C2H2Cl2N2PbS2 (P212121): calculated and measured properties

Volume. Calculations give 16.93 Å³/atom with r²SCAN+rVV10. Measurements give 17.56 Å³/atom (293 K, diffraction).